First-principles data

BEEF-vdW run on CeRh2B2C [I4/mmm], (100) surface, 7.6 Å film finished: calculated VBM–CBM gap = 0.0 eV [lab value: bulk CeRh2B2C (I4/mmm): band gap = 0 eV (a metal, no gap)]
PBEsol+DMFT run on Mn5CoNi4 [P4/m] finished: calculated VBM–CBM gap = 0.0 eV
HSE06+D3(BJ) run on Ni2CuTe2S4 [#8] finished: calculated VBM–CBM gap = 0.0 eV
WC run on RbBeCl3 [#36] finished: calculated VBM–CBM gap = 5.3 eV